First-principles data

crystal, symmetry, system, method, remark, result, expt.
Al2NP, R3m, "(11-20) surface, 8.6 Å film", PBE+D3, -, ionization energy 5.01 eV, -
LaSc₃N₄, Cmmm, "neutral Sc vacancy defect (v_Sc) (site 2 of 2), supercell size: 32 atoms", PBE, "doubtful: the moment doesn't fit the electron count, so bands are partly filled on this k-mesh", net spin moment of the cell 0.540 μB; largest spin moment on one atom 0.101 μB, -
Sn₄TeSSe₆, Cm, -, PBE+D3(BJ), -, density 5.936 g/cm³; mean distance to the nearest neighbour 2.721 Å; lattice constant a 25.00 Å; lattice constant b 3.856 Å; lattice constant c 6.674 Å; β of the conventional cell 105.4 °, -
theta-TaN, P-6m2, -, rSCAN, -, density of states within about 0.4 eV of the Fermi level 0.040 states/eV per atom, -
defect chalcopyrite CdGa₂Te₄, -, -, PBEsol, -, computed band gap 1.13 eV, -
Ag, -, "slab cut parallel to the (0001) plane, ~14 Å thick, outermost Ag replaced by Ni", PW91, doubtful, largest spin moment on one atom 0.685 μB, -
Rb4Au7Sn2, R-3m, -, PBE, doubtful: it includes the strain energy of another functional's geometry, formation energy -0.33 eV/atom, -
Ge₃Si₃N₈, P6̄, "substitutional Sb impurity at the Si site (Sb_Si), 1-in-6 replacement", r²SCAN+D3(BJ), doubtful: it includes the strain energy of another functional's geometry, substitution energy 6.71 eV, -
AgGaO2, P3m1, -, PBE, doubtful, density of states within about 0.2 eV of the Fermi level 0.195 states/eV per atom, -
Bi₂Te₃, -, "substitutional Si impurity at the Bi site (Si_Bi) in a sheet, doped with 7.14% silicon", PBE, -, electron affinity 4.90 eV, -
monoclinic Cr₃Se₄(110), -, 3.5 Å slab, PBE, -, mean distance to the nearest neighbour 2.442 Å; distance between the film's outermost nuclei 2.348 Å; shortest distance between two atoms 2.424 Å, -
Zn₃SSe₂, P6₃mc, -, PBE+D3(BJ), -, computed widest gap near the Fermi level 1.392 eV; computed gap between filled and empty levels 1.392 eV, -
GeSi₂C₂Sn(112̄0), P3m1, 3.5 Å slab, r²SCAN+D3(BJ)-ATM, -, ionization energy 4.87 eV, -
InTaS₂Se₂, Pm, "two-dimensional (2D) nanosheet, thickness of 3 layers", PET-OMAD-S+D3(BJ) (machine-learned potential), -, cleavage energy 0.74 J/m2, -
1T-PtSSe, -, -, PBE+D3(BJ), -, formation energy -0.41 eV/atom, -
SnGeSeTe(112̄0), R3m, 6.3 Å slab, HSE06@PBE, -, computed smallest direct gap 0.948 eV, -
zinc-blende ZnSe, -, "neutral Zn self-interstitial (Znᵢ), 32-site supercell, μ_Se at the Se-rich limit", PBEsol, -, formation energy 4.11 eV, -
Mg₂LaNi, Cmcm, -, PBEsol, -, lattice constant a 4.170 Å; lattice constant b 10.04 Å; lattice constant c 8.242 Å; density 4.737 g/cm³; mean distance to the nearest neighbour 2.756 Å; shortest distance between two atoms 2.723 Å, "a = 4.227, b = 10.303, c = 8.36 Å (diffraction, on the paper's own axes)"
HfZrTi₂O₈, I4̄, -, r²SCANh, -, computed widest gap near the Fermi level 4.513 eV; computed gap between filled and empty levels 4.513 eV, -
ScIn2Al2GaN6, Cm, -, rev-vdW-DF2, doubtful: it includes the strain energy of another functional's geometry, energy of mixing from ScIn2Ga3N6 and ScIn2Al3N6 in the Cm structure -5.106 meV/atom, -
RbAgB2F8, Amm2, -, PBEsol, -, density 3.195 g/cm³; mean distance to the nearest neighbour 1.617 Å; lattice constant a 7.626 Å; lattice constant b 7.417 Å; lattice constant c 6.743 Å; mean distance from Rb to its 8 nearest neighbours 2.749 Å, -
RuAg2, Fm-3m, "(111) surface, 14.4 Å film", PBE, -, work function 4.81 eV, -
Ge₂SeTe, Cm, -, PBEsol, without LO-TO splitting, highest zone-center phonon frequency 182 cm-1, -
Ba₂SrTi₃O₉, Pm, "neutral Ti-on-Ba antisite defect (Ti_Ba) (site 2 of 2), supercell size: 30 atoms", HSE06, "doubtful: the moment doesn't fit the electron count, so bands are partly filled on this k-mesh", computed widest gap near the Fermi level 1.674 eV; computed gap between filled and empty levels 0.000 eV; net spin moment of the cell 1.5 μB; largest spin moment on one atom 0.792 μB, -